DFT results

With DFT-r2SCAN, we obtain for Sc3InAlN5 [R3m] (+1.5% biaxial strain in the (10-10) plane) a c-axis lattice parameter of 38.94 Å, a ρ of 5.090 g/cm³, a ⟨dNN⟩ of 2.197 Å, a minimum first-shell coordination distance d_min of In of 2.286 Å, a largest In–ligand distance in the first coordination shell of 2.323 Å and a perpendicular strain ε⊥ along the (10-10) normal of -0.856 %.
Calculations on Ni4Ta3 [I4/mmm] (under uniaxial strain of -1% in the [100] direction) with DFT-r2SCAN yield a c-axis lattice parameter of 19.44 Å, a ρ of 13.49 g/cm³, a ⟨dNN⟩ of 2.575 Å, a minimum first-shell coordination distance d_min of Ta of 2.575 Å, a largest Ta–ligand distance in the first coordination shell of 3.163 Å and an average strain perpendicular to the loading direction of 0.393 %.
With r2SCAN+rVV10, we obtain for litharge (lead monoxide) (under uniaxial strain of +1% in the [100] direction) a c-axis lattice parameter of 5.011 Å, a ρ of 9.346 g/cm³, a ⟨dNN⟩ of 2.309 Å, a minimum first-shell coordination distance d_min of Pb of 2.309 Å, a largest Pb–ligand distance in the first coordination shell of 2.321 Å and an average strain perpendicular to the loading direction of -0.495 %. Measurements on unstrained PbO (litharge, P4/nmm) find a = 3.986, c = 5.011 Å. Measurements on unstrained PbO (red, P4/nmm) find a density of 9350 kg/m³, or 9.35 g/cm³ (298 K).
With DFT-HSE06, we obtain for CaSiF6 (calcium silicofluoride) [R-3] (under uniaxial strain of +2% in the [0001] direction) a c-axis lattice parameter of 13.96 Å, a ⟨dNN⟩ of 1.765 Å, a minimum first-shell coordination distance d_min of F of 1.694 Å and a largest F–ligand distance in the first coordination shell of 1.694 Å. In the lab, unstrained CaSiF6 (R-3) shows a = 5.35, c = 13.583 Å (laboratory powder X-ray diffraction).
With DFT-r2SCAN, we obtain for Sc4BSb2 [I4/mmm] (biaxially strained by -3% in the (100) plane) a c-axis lattice parameter of 14.39 Å, a ρ of 4.923 g/cm³, a ⟨dNN⟩ of 2.432 Å, a minimum first-shell coordination distance d_min of B of 2.211 Å, a largest B–ligand distance in the first coordination shell of 2.301 Å and a perpendicular strain ε⊥ along the (100) normal of 0.966 %.
Calculations on CS2 (carbon disulphide) [Cmce] (biaxially strained by -1.6% in the (001) plane) with HSE06+D3 (remark: doubtful: two programs disagree under rVV10) yield a c-axis lattice parameter of 9.856 Å. As measured, CS2 (Cmce) has a = 6.344, b = 5.524, c = 8.997 Å (single crystal, 143 K, single-crystal X-ray diffraction, on the paper's own axes).
Calculations on Ni3Hf3Ge2Si [P-62m] (biaxially strained by +2.4% in the (10-10) plane) with DFT-r2SCAN yield a c-axis lattice parameter of 3.867 Å, a ρ of 10.73 g/cm³, a ⟨dNN⟩ of 2.520 Å, a minimum first-shell coordination distance d_min of Ni of 2.430 Å, a largest Ni–ligand distance in the first coordination shell of 3.074 Å and a perpendicular strain ε⊥ along the (10-10) normal of -2.342 %.
Calculations on LiNiY [Pmma] with DFT-r2SCAN (remark: doubtful) yield a c-axis lattice parameter of 8.667 Å and an average nearest-neighbor distance at the 3-coordinate Li site of 2.717 Å.
With DFT-PBEsol, we obtain for tetragonal perovskite barium titanium oxide (under uniaxial strain of -2.4% in the [110] direction) (remark: doubtful) a c-axis lattice parameter of 4.097 Å and a largest Ti–ligand distance in the first coordination shell of 2.258 Å. When unstrained BaTiO3 (tetragonal perovskite, P4mm) is measured, a = 3.99, c = 4.04 Å.
With DFT-r2SCAN, we obtain for VCr2GaB4 [Pmmm] (remark: doubtful: two programs disagree under PBEsol) a c-axis lattice parameter of 8.039 Å and an average nearest-neighbor distance at the 2-coordinate Ga site of 2.230 Å.
Calculations on WZ indium(III) phosphide (biaxially strained by -2.4% in the (10-10) plane) with DFT-HSE06 yield a c-axis lattice parameter of 6.668 Å, a ρ of 4.863 g/cm³, a ⟨dNN⟩ of 2.524 Å, a minimum first-shell coordination distance d_min of P of 2.524 Å, a largest P–ligand distance in the first coordination shell of 2.543 Å and a perpendicular strain ε⊥ along the (10-10) normal of 1.822 %. Measurements on InP (P63mc) find a = 4.142, c = 6.801 Å (nanostructure, X-ray diffraction). Measurements on unstrained InP (zincblende, F-43m) find a density of 4810 kg/m³ (298 K).
With DFT-r2SCAN, we obtain for PtPd2Cu9 [P4/mmm] (-2% uniaxial strain along [100]) a c-axis lattice parameter of 11.15 Å, a ρ of 10.91 g/cm³, a ⟨dNN⟩ of 2.587 Å, a minimum first-shell coordination distance d_min of Pd of 2.587 Å, a largest Pd–ligand distance in the first coordination shell of 2.625 Å and an average strain perpendicular to the loading direction of 0.855 %.
With DFT-r2SCAN, we obtain for NbTe4 (niobium tetratelluride) [P4/mcc] (biaxially strained by -1.5% in the (100) plane) a c-axis lattice parameter of 6.835 Å, a ρ of 6.784 g/cm³, a ⟨dNN⟩ of 2.887 Å, a minimum first-shell coordination distance d_min of Te of 2.880 Å, a largest Te–ligand distance in the first coordination shell of 2.976 Å and a perpendicular strain ε⊥ along the (100) normal of 0.747 %. When unstrained NbTe4 (tetragonal, P4/mcc) is measured, a = 6.496, c = 6.823 Å (subcell of a 2a x 2b x 3c supercell).
With DFT-r2SCAN, we obtain for Pb3Ge2Sn [I-4m2] (remark: doubtful: two programs disagree under PBEsol) a c-axis lattice parameter of 19.91 Å.
With DFT-HSE06, we obtain for hexagonal chromium disilicide (under uniaxial strain of +1% in the [11-20] direction) a c-axis lattice parameter of 6.262 Å, a ρ of 5.210 g/cm³, a ⟨dNN⟩ of 2.435 Å, a minimum first-shell coordination distance d_min of Si of 2.431 Å, a largest Si–ligand distance in the first coordination shell of 2.535 Å and an average strain perpendicular to the loading direction of -0.157 %. Measurements on unstrained CrSi2 (hexagonal CrSi2 type, P6222) find a = 4.428, c = 6.369 Å (300 K). Measurements on unstrained CrSi2 (hexagonal, P6222) find a density of 5 g/cm³ (theoretical density).
With DFT-r2SCAN, we obtain for D1a Ni4Mo (biaxially strained by +2% in the (110) plane) a c-axis lattice parameter of 3.593 Å, a ρ of 9.507 g/cm³, a ⟨dNN⟩ of 2.504 Å, a minimum first-shell coordination distance d_min of Mo of 2.513 Å, a largest Mo–ligand distance in the first coordination shell of 2.567 Å and a perpendicular strain ε⊥ along the (110) normal of -2.111 %. As measured, unstrained Ni4Mo (D1a, I4/m) has a = 5.72, c = 3.56 Å.
Calculations on indium beta-alumina (Al11InO17) (biaxially strained by +1% in the (10-10) plane) with DFT-r2SCAN yield a c-axis lattice parameter of 23.08 Å, a ρ of 3.610 g/cm³, a ⟨dNN⟩ of 1.835 Å, a minimum first-shell coordination distance d_min of Al of 1.726 Å, a largest Al–ligand distance in the first coordination shell of 2.057 Å and a perpendicular strain ε⊥ along the (10-10) normal of -0.583 %. As measured, unstrained Al11InO17 (beta alumina, P63/mmc) has a = 5.599, c = 22.9 Å (ideal formula; beta alumina normally has excess cation).
Calculations on Al3AuIn3Ge2 [P-62m] (biaxially strained by +2.4% in the (10-10) plane) with DFT-r2SCAN yield a c-axis lattice parameter of 4.362 Å, a ρ of 6.893 g/cm³, a ⟨dNN⟩ of 2.733 Å, a minimum first-shell coordination distance d_min of In of 2.834 Å, a largest In–ligand distance in the first coordination shell of 3.734 Å and a perpendicular strain ε⊥ along the (10-10) normal of -1.927 %.
Calculations on CoRuAcO6 [P312] (biaxially strained by -1% in the (10-10) plane) with DFT-r2SCAN yield a c-axis lattice parameter of 5.257 Å, a ρ of 6.875 g/cm³, a ⟨dNN⟩ of 1.946 Å, a minimum first-shell coordination distance d_min of Ru of 1.923 Å, a largest Ru–ligand distance in the first coordination shell of 1.929 Å and a perpendicular strain ε⊥ along the (10-10) normal of 0.946 %.
Calculations on Sn2HfF8 [C2/m] with rev-vdW-DF2 (remark: doubtful) yield a c-axis lattice parameter of 5.059 Å.
Calculations on AgAu5Sb [P4/mmm] (biaxially strained by -4.5% in the (100) plane) with DFT-r2SCAN yield a c-axis lattice parameter of 7.883 Å, a ρ of 15.01 g/cm³, a ⟨dNN⟩ of 2.810 Å, a minimum first-shell coordination distance d_min of Sb of 2.770 Å, a largest Sb–ligand distance in the first coordination shell of 2.856 Å and a perpendicular strain ε⊥ along the (100) normal of 6.800 %.
With DFT-r2SCAN, we obtain for WMoO6 [P4mm] (biaxially strained by -1% in the (001) plane) (remark: doubtful: two programs disagree under PBEsol) a c-axis lattice parameter of 4.061 Å and a minimum first-shell coordination distance d_min of Mo of 1.704 Å.
With DFT-r2SCAN, we obtain for V2LuLaO8 [I-4m2] (biaxially strained by -1.6% in the (100) plane) a c-axis lattice parameter of 6.287 Å, a ρ of 5.502 g/cm³, a ⟨dNN⟩ of 1.809 Å, a minimum first-shell coordination distance d_min of La of 2.349 Å, a largest La–ligand distance in the first coordination shell of 2.524 Å and a perpendicular strain ε⊥ along the (100) normal of 0.904 %.
With DFT-r2SCAN, we obtain for Al2W5C3 [R-3m] (biaxially strained by -1.5% in the (11-20) plane) a c-axis lattice parameter of 47.69 Å, a ρ of 13.34 g/cm³, a ⟨dNN⟩ of 2.229 Å, a minimum first-shell coordination distance d_min of C of 2.085 Å, a largest C–ligand distance in the first coordination shell of 2.182 Å and a perpendicular strain ε⊥ along the (11-20) normal of 1.341 %.